Calculated properties

| Formula | Symmetry | Case | Method | Result | experiment |
|---|---|---|---|---|---|
| Mo₃SSe₅ | #8 | - | rev-vdW-DF2 | calculated Eg^dir 1.373 eV | - |
| C8H14O4 | P1 | at 1 GPa | rVV10 | calculated Eg^dir 5.010 eV | - |
| Mg₄WTe₃O₁₆ | #5 | -2% biaxial strain in the (001) plane | r²SCAN | calculated Eg^dir 3.041 eV | - |
| AlB₄N₅ | #82 | -3% uniaxial strain along [001] | HSE06 | calculated Eg^dir 6.460 eV; directionally averaged hole effective mass (harmonic mean) 0.578 mₑ; total energy per atom referenced to zero strain 10.40 meV per atom; uniaxial normal stress (compression negative) -16.23 GPa | - |
| C10H14MgN4O8 | P-1 | - | LDA | calculated Eg^dir 2.997 eV | - |
| C12H18Cd2Cl4N6Te2 | P-1 | - | B3PW91 | calculated Eg^dir 3.216 eV | - |
| Cd₂Be₂SSe₃ | #156 | - | WC | calculated Eg^dir 1.067 eV | - |
| Mg₂Pb₂Zn₃S₇ | #8 | on the lattice of Mg2Cd2Zn3S7 | PBEsol | calculated Eg^dir 2.240 eV | - |
| W₂S₂SeTe | #156 | -3% biaxial strain in the (0001) plane | PBE0@PBE | calculated Eg^dir 2.531 eV | - |
| ordered Mg₀.₁₂₅Zn₀.₈₇₅Te | #121 | - | HSE06 | calculated Eg^dir 2.295 eV | - |
| BaSrTi₂O₆ | #123 | -0.8% biaxial strain in the (001) plane | HSE06 | calculated Eg^dir 3.487 eV | BaSrTi2O6 (alloy, Pm-3m): smallest direct gap 3.96 eV (film, optical transmittance) |
| anti-Ruddlesden–Popper Ca₄Bi₂O | - | - | HSE12 | calculated Eg^dir 2.046 eV | - |
| CuCd₂ScTe₄ | #121 | - | PBEsol | calculated Eg^dir 1.312 eV | - |
| SrPbW₂O₈ | #82 | - | HSE06 | calculated Eg^dir 5.231 eV; directionally averaged hole effective mass (harmonic mean) 2.171 mₑ | - |
| Y₂SeO₆ | #121 | -3% biaxial strain in the (110) plane, other dimensions held | AM05 | calculated Eg^dir 4.008 eV | - |
| La4PdO7 | C2/m | -0.5% uniaxial strain along [001] | MS1 | calculated Eg^dir 1.408 eV | - |